First-principles data

formula	space group	system	theory	result	experimental value
WVO₅	Pmn2₁	-	DFT (PBEsol)	cell volume per atom 13 Å³/atom	-
SrKCO₃F	P-6m2	-1% biaxial strain in the (0001) plane	DFT (PBE)	cell volume per atom 16 Å³/atom	unstrained SrKCO3F (P-6m2): volume 16.07 Å³/atom (293 K, diffraction)
Zr2Nb3N5	R-3m	at 1.5 GPa	PET-MAD-S 1.6 (machine-learned potential)	cell volume per atom 11 Å³/atom	-
Cu6GaSn	Pmm2	-	PET-OMAD-S (machine-learned potential)	bulk modulus K 124 GPa	-
SnMgNa₂	P6₃/mmc	-	DFT (PBE)	cell volume per atom 28 Å³/atom	volume 27.85 Å³/atom (293 K, diffraction)
NiTlCs₂F₆	Fm-3m	at 5 GPa	RPBE	electronic density of states near the Fermi level (within about 0.2 eV) 0.350 states/eV per atom; spin polarization near E_F -63.46 %; largest local spin magnetic moment μ_spin 1.406 μ_B	-
GeSi3O8	P2/m	-	revPBE	hole conductivity effective mass (directional harmonic mean) 1.350 m0	-
ordered Mg₀.₅Zn₀.₅O	R-3m	-2% uniaxial strain along [0001]	r2SCAN meta-GGA	cell volume per atom 9 Å³/atom	-